Relaxed structures from a DFT study of interstitial Ni in In2O3 (Ia-3)

They can include metastable forms and reference structures, such as a clean host or a free molecule. Learned potentials proposed many of the starting structures, and made any amorphous part.

A periodic cell (In32NiO48, charge +4), relaxed in DD-RSH-CAM:
81
Lattice="0 0 -10.1568 0 10.1568 0 10.1568 0 0" pbc="T T T"
O 3.632 1.366 -9.182
O 6.499 3.832 -9.206
O 1.418 6.409 -9.183
O 8.357 8.704 -8.921
O 3.984 8.776 -8.862
O 6.371 1.093 -8.777
O 9.183 1.417 -8.824
O 0.974 3.68 -8.811
O 3.761 4.144 -8.766
O 6.313 6.876 -8.704
O 1.245 9.207 -8.735
O 8.704 6.314 -8.359
In 5.022 2.566 -7.96
In 0.222 7.595 -7.878
In 2.847 0.046 -7.637
In 7.878 0.221 -7.638
In 7.356 4.855 -7.596
In 2.231 5.03 -7.597
Ni 7.617 7.616 -7.617
In 4.856 7.638 -7.355
In 0.056 2.51 -7.273
O 6.53 8.92 -6.875
O 1.317 0.932 -6.468
O 8.863 3.984 -6.457
O 3.833 6.026 -6.499
O 8.921 8.357 -6.53
O 4.104 1.396 -6.423
O 6.051 3.659 -6.41
O 1.093 6.456 -6.371
O 6.877 6.529 -6.313
O 1.445 3.71 -6.052
O 3.66 8.823 -6.051
O 8.736 1.244 -6.027
In 2.532 2.186 -5.063
In 5.025 4.98 -5.065
In 4.981 0.012 -5.026
In 0.013 0.051 -4.981
In 7.637 2.845 -5.03
In 0.038 5.038 -5.039
In 2.567 7.273 -5.022
In 7.638 7.878 -4.856
O 6.469 1.315 -4.144
O 3.646 3.71 -4.096
O 1.397 8.81 -4.103
O 8.777 6.371 -3.984
O 4.145 6.468 -3.761
O 6.027 8.735 -3.832
O 0.981 1.43 -3.711
O 9.182 3.632 -3.711
O 6.423 4.103 -3.68
O 8.824 9.182 -3.66
O 3.711 0.981 -3.647
O 1.366 6.052 -3.632
In 5.063 2.531 -2.891
In 0.046 7.596 -2.846
In 7.274 0.055 -2.566
In 2.187 0.014 -2.531
In 7.961 5.021 -2.511
In 2.891 5.062 -2.546
In 0.014 2.545 -2.187
In 5.031 7.636 -2.231
O 8.812 0.973 -1.397
O 6.053 1.444 -1.366
O 4.097 3.646 -1.367
O 1.367 4.095 -1.431
O 6.41 6.05 -1.417
O 3.711 9.181 -1.444
O 0.933 8.765 -1.316
O 9.207 6.498 -1.245
O 6.458 8.862 -1.093
O 1.431 1.366 -0.981
O 3.681 6.422 -0.974
O 8.766 3.761 -0.933
In 7.596 7.355 -0.221
In 5.065 5.025 -0.096
In 0.096 5.064 -0.052
In 2.511 7.96 -0.055
In 5.039 0.038 -0.038
In 0.052 0.096 -0.012
In 7.597 2.231 -0.047
In 2.546 2.89 -0.014

A periodic cell (In32NiO48, charge +4), relaxed in DD-RSH-CAM:
81
Lattice="0 0 -10.1568 0 10.1568 0 10.1568 0 0" pbc="T T T"
O 3.631 1.364 -9.181
O 6.496 3.821 -9.21
O 1.423 6.412 -9.183
O 8.423 8.739 -8.967
O 3.997 8.773 -8.861
O 6.373 1.08 -8.774
O 9.183 1.422 -8.822
O 0.976 3.679 -8.812
O 3.759 4.139 -8.762
O 6.267 6.81 -8.739
O 1.256 9.21 -8.738
O 8.739 6.267 -8.425
In 5.022 2.561 -7.962
In 0.229 7.604 -7.884
In 2.85 0.044 -7.637
In 7.884 0.228 -7.629
In 7.35 4.848 -7.604
In 2.228 5.032 -7.597
Ni 7.617 7.617 -7.617
In 0.056 2.515 -7.272
In 4.849 7.63 -7.349
O 6.495 8.966 -6.808
O 1.318 0.937 -6.472
O 8.862 3.996 -6.46
O 3.822 6.023 -6.496
O 8.968 8.423 -6.495
O 4.101 1.397 -6.422
O 6.051 3.654 -6.412
O 1.081 6.46 -6.373
O 6.811 6.494 -6.267
O 1.447 3.712 -6.053
O 3.654 8.821 -6.05
O 8.738 1.255 -6.024
In 2.53 2.184 -5.059
In 5.03 4.987 -5.065
In 0.012 0.047 -4.988
In 4.989 0.011 -5.03
In 7.637 2.848 -5.033
In 0.044 5.033 -5.033
In 2.561 7.272 -5.021
In 7.629 7.884 -4.849
O 6.473 1.317 -4.14
O 3.648 3.712 -4.102
O 1.398 8.811 -4.1
O 8.773 6.372 -3.997
O 4.141 6.471 -3.759
O 6.023 8.737 -3.821
O 0.975 1.428 -3.713
O 9.181 3.63 -3.713
O 6.422 4.1 -3.68
O 8.822 9.182 -3.654
O 3.713 0.975 -3.649
O 1.364 6.052 -3.631
In 5.059 2.529 -2.892
In 0.044 7.596 -2.849
In 7.273 0.055 -2.561
In 2.185 0.017 -2.53
In 7.962 5.021 -2.516
In 2.893 5.059 -2.547
In 0.018 2.546 -2.185
In 5.033 7.636 -2.228
O 8.812 0.976 -1.398
O 6.054 1.446 -1.364
O 4.102 3.648 -1.364
O 1.364 4.101 -1.429
O 6.413 6.051 -1.423
O 3.713 9.18 -1.446
O 9.211 6.496 -1.256
O 0.937 8.761 -1.318
O 6.461 8.861 -1.08
O 1.429 1.363 -0.975
O 3.68 6.422 -0.977
O 8.762 3.759 -0.937
In 7.605 7.349 -0.229
In 5.066 5.029 -0.089
In 2.516 7.961 -0.056
In 5.034 0.043 -0.044
In 0.048 0.089 -0.012
In 7.597 2.228 -0.044
In 2.547 2.892 -0.018
In 0.089 5.064 -0.048

A periodic cell (In32NiO48, charge +3, atomic moments summing to 1 μB), relaxed in r2SCAN with forces of up to 0.15 eV/Å left:
81
Lattice="0 0 -10.1568 0 10.1568 0 10.1568 0 0" pbc="T T T"
In 0.021 0.066 -10.151
In 0.035 5.076 -10.14
O 3.626 1.362 -9.191
O 6.488 3.784 -9.226
O 1.467 6.409 -9.179
O 8.462 8.72 -8.953
O 4.036 8.759 -8.853
O 6.371 1.044 -8.751
O 9.169 1.414 -8.807
O 0.982 3.653 -8.806
O 6.25 6.732 -8.751
O 3.769 4.162 -8.749
O 1.271 9.212 -8.74
O 8.824 6.133 -8.638
In 5.027 2.567 -7.965
In 0.179 7.601 -7.918
In 7.366 4.886 -7.664
In 2.855 0.037 -7.637
In 7.871 0.193 -7.568
In 2.225 5.042 -7.596
Ni 7.618 7.618 -7.617
In 0.052 2.512 -7.268
In 4.901 7.635 -7.314
O 6.412 9.103 -6.594
O 1.311 0.917 -6.484
O 8.866 4.035 -6.481
O 3.808 6.024 -6.493
O 8.986 8.504 -6.482
O 4.098 1.426 -6.427
O 6.067 3.665 -6.426
O 1.044 6.478 -6.379
O 6.775 6.516 -6.28
O 3.613 8.827 -6.054
O 8.749 1.295 -6.006
O 1.453 3.717 -6.042
In 5.045 0.003 -5.093
In 2.533 2.176 -5.058
In 5.059 5.013 -5.082
In 0.031 5.052 -5.051
In 10.154 0.004 -5.027
In 7.639 2.87 -5.043
In 2.563 7.271 -5.03
In 7.585 7.927 -4.872
O 6.49 1.331 -4.145
O 3.648 3.725 -4.11
O 8.746 6.382 -4.052
O 1.403 8.809 -4.106
O 4.162 6.484 -3.763
O 6.005 8.753 -3.756
O 3.733 0.957 -3.659
O 0.961 1.424 -3.725
O 9.195 3.635 -3.72
O 6.422 4.119 -3.677
O 1.365 6.046 -3.637
O 8.819 9.189 -3.639
In 5.061 2.531 -2.895
In 0.035 7.599 -2.87
In 7.264 0.05 -2.552
In 2.186 0.017 -2.537
In 7.972 5.029 -2.524
In 2.894 5.063 -2.539
In 0.019 2.548 -2.18
In 5.045 7.638 -2.207
O 8.814 0.96 -1.399
O 6.041 1.444 -1.356
O 4.118 3.655 -1.351
O 1.347 4.123 -1.417
O 6.417 6.047 -1.437
O 3.714 9.191 -1.439
O 9.232 6.483 -1.32
O 0.917 8.752 -1.313
O 1.432 1.354 -0.966
O 3.677 6.427 -0.97
O 6.491 8.854 -1.024
O 8.746 3.748 -0.931
In 7.651 7.309 -0.204
In 5.048 0.028 -0.025
In 7.597 2.209 -0.033
In 2.547 2.903 -0.018
In 5.082 5.075 -0.049
In 2.517 7.965 -0.046
